Calculated properties

Within PET-OMat-S (machine-learned potential), CoPt2Cu in P-6m2 is found to have an elastic constant C44 of 62.80 GPa, a ν_VRH of 0.320, a longitudinal wave velocity of the polycrystalline aggregate of 4.460 km/s, an aggregate shear-wave velocity V_S of 2.295 km/s and a Debye temperature derived from elastic moduli of 319.1 K. Experimentally, AlGa2N3 (alloy, P63mc) has a band gap of 4.09 eV (film, photoluminescence peak). AlGa2N3 in P-3m1 (on the lattice of AlSc2N3) was studied in PBE0, where its theoretical bandgap equals 2.49 eV. Au4NBr in #119 was studied in PET-MAD-S 1.6 (machine-learned potential), where its wavenumber of the lowest-lying optical phonon at the Brillouin zone centre (negative if imaginary) equals 38.90 cm⁻¹. In the lab, unstrained TiO2 (anatase, I41/amd) shows a smallest direct gap of 3.5 eV. Within r2SCAN, titanium dioxide in #137 (constrained to the HfO2 lattice) is found to have a theoretical E_g^dir of 2.466 eV. Mg2Ag3VO6 in #70 was studied in r2SCAN, where its highest spin moment of any atom equals 0.000 μ_B. BaMoS4 in #88 (under uniaxial strain of -3% in the [001] direction) was studied in HSE06@PBE, where its theoretical E_g^dir equals 2.130 eV. Experiment gives MnBi (P63/mmc) a saturation moment per atom of 1.98 μB (NiAs type, annealed above 200 C). Within r2SCAN, low-temperature phase manganese bismuth is found to have a net magnetic moment μ of 1.98 μB per atom. A 2D sheet of boron nitride (biaxially strained in plane by +0.75%) was studied in r2SCAN, where its energy difference ΔE with respect to the unstrained lattice equals 3.215 meV atom⁻¹ and its mean in-plane stress (σ_xx + σ_yy)/2 (negative in compression) equals 2.695 N/m.